Computed values

Crystal & Space group & Functional & Result \\
\hline
AcOSe & Cmce & r2SCAN & mean surface energy of the equilibrium shape 0.62 J/m²; flatness of the equilibrium shape 1.4; elongation of the equilibrium shape 1.01; sphericity of the equilibrium shape 0.90; formation energy of a 5 nm particle -2.708 eV per atom \\
CaAlSiN$_{3}$ & Cc & PBEsol ΔSCF, scaled to measurement & estimated energy of Ce³⁺'s lowest 4f-5d absorption 2.67 eV \\
RbCu$_{3}$S$_{2}$ & C2/m & r2SCAN & formation energy -0.57 eV per atom \\
LiSi$_{2}$BO$_{6}$ & C2 & r2SCAN & calculated least direct gap 6.96 eV \\
As in GaN & - & VASP (HSE06 on PBE+U geometries) & level above the valence edge 0.5868 eV; log10 of the hole capture coefficient -6.92 cm³/s; radiative electron capture coefficient 6.06 10⁻¹³ cm³/s \\
Na$_{2}$CdS$_{2}$ & P$\bar{3}$m1 & r2SCAN & volume 21.2 Å³ per atom \\
Dy$_{6}$Ni$_{17}$Si$_{6}$ & Fm$\bar{3}$m & a learned potential, on a structure that the potential relaxed and DFT didn't & volume by a learned potential, on a structure that it relaxed and DFT didn't 13.83 Å³ per atom; formation energy by a learned potential, on a structure that it relaxed and DFT didn't -0.612 eV per atom; energy above rivals by a learned potential, on a structure that it relaxed and DFT didn't 56 meV per atom \\
(01$\bar{1}$8) KLa$_{3}$P$_{2}$Te$_{2}$ surface & R$\bar{3}$m & r²SCAN+rVV10 & surface energy 0.56 J/m² \\
(10$\bar{1}$2) NiCu$_{2}$Be$_{3}$ surface & P$\bar{3}$m1 & learned potential, on a structure that it relaxed and DFT didn't & adsorption energy of H by a learned potential, on a structure that it relaxed and DFT didn't -0.57 eV; adsorption energy of CH3 by a learned potential, on a structure that it relaxed and DFT didn't 0.39 eV; adsorption energy of H less that of CH3 by a learned potential, on a structure that it relaxed and DFT didn't -0.96 eV \\
KGaH$_{2}$ & Pnma & r2SCAN & density 2.58 g/cm³; energy above competing phases -49 meV/atom; cohesive energy 2.40 eV/atom \\
(112) LaAlGe surface & I4$_{1}$md & r2SCAN & surface energy 0.93 J/m² \\
NaNbSeS & P6$_{3}$mc & r²SCAN+rVV10 & magnetic moment 0.00 μB per atom \\